First-principles data

[r2SCAN, at 300 K with vibrations] half-Heusler RuTaSb: V(300 K) from r2SCAN with phonon contributions = 19.53 Å3/atom
[r2SCAN+rVV10] Au3InBi2 (space group Cmcm): net magnetization = 0.00 μB per atom
[HSE06] tetragonal Nb₂Ti₂SrO₆ (space group P4/mmm): cell volume per atom = 12.1 Å3/atom
[r2SCAN] Sr3N2 (space group Ia-3): cell volume per atom = 23.0 Å3/atom
[HSE06 with spin-orbit coupling] Cu3Mg2AsO6 (space group R-3c): n-side electron DOS mass = 0.64 m_0, calculated offset of the lowest direct gap above the band gap = 0.00 eV
[DD-RSH-CAM with spin-orbit coupling] NbO(AsO4) (space group P4/n): calculated smallest vertical gap relative to the band gap Eg, both from DD-RSH-CAM = 0.23 eV
[HSE06] cubic neodymium dititanate (space group Fd3̄m) (remark: 4f levels left out): calculated min. direct gap = 4.47 eV
[r2SCAN] tetragonal Zn₃CoSc₄ (space group P4/mmm): compression modulus = 86 GPa
[linear response in r2SCAN] tetragonal ditantalum silicide (space group I4/mcm): EPC constant λ calculated with r2SCAN = 0.40
[r2SCAN] rhombohedral Hg₈Pr₃ (space group R3̄m): formation energy per atom = -0.49 eV atom⁻¹
[r2SCAN+rVV10] (210) cubic ordered Mg₀.₂₅Cd₀.₇₅S surface (space group P4̄3m): γ_surf = 0.76 J m⁻²
[r2SCAN+rVV10] monoclinic thallium indium disulfide (space group C2/c), spin polarization neglected: cell volume per atom = 27.1 Å3/atom; vs lab value: TlInS2 (P63/mmc): volume = 23.63 Å³/atom (diffraction)
[r2SCAN] V2Mn3Ga (space group P-3m1): largest atom-resolved magnetic moment = 3.07 Bohr magnetons, magnetization = 0.63 T, absolute value of the spin polarization at EF = 1 %
[DD-r2SCANH with spin-orbit coupling] orthorhombic Ru₂Ge₃: calculated band-gap energy = 0.70 eV; vs lab value: band gap = 0.52 eV (low-temperature, thermal gap)
[r2SCAN+rVV10] (331) cubic Bi₃Ba surface (space group Pm3̄m): WF = 3.16 eV
[r2SCAN] tetragonal BeZn₃S₄ (space group I4̄2m) (remark: without LO-TO splitting): highest phonon wavenumber at q = 0 (without LO–TO splitting) = 512 cm⁻¹
[r2SCAN+rVV10] orthorhombic ZnMg₂Te₃ (space group Cmc2₁): formation energy per atom = -0.85 eV atom⁻¹
[r2SCAN+U] monoclinic VTi₂O₄ (space group C2/c): shear modulus = 53 GPa, elastic modulus (E) = 144 GPa
[r2SCAN+rVV10] Tl2Se2S (space group Cmc21), (110) surface: γ_surf = 0.31 J m⁻²
[an optimally tuned hybrid (PBE-based, with a spin-orbit correction)] hexagonal SrSHBr (space group P6₃mc): calculated lowest direct band gap minus fundamental band gap from the optimally tuned hybrid = 0.00 eV
[r2SCAN+rVV10] tetragonal AlMg₂AgSe₄ (space group I4̄2m): formation energy per atom = -1.08 eV atom⁻¹
[HSE06] Au2GaAlO4 (space group P-3m1): calculated min. direct gap = 2.68 eV
[G0W0 with spin-orbit coupling] double perovskite ReBa₂LiO₆: calculated band-gap energy = 3.63 eV
[r2SCAN+rVV10] cubic Ni₃Hf₃Sb₄ (space group I4̄3d): compression modulus = 139 GPa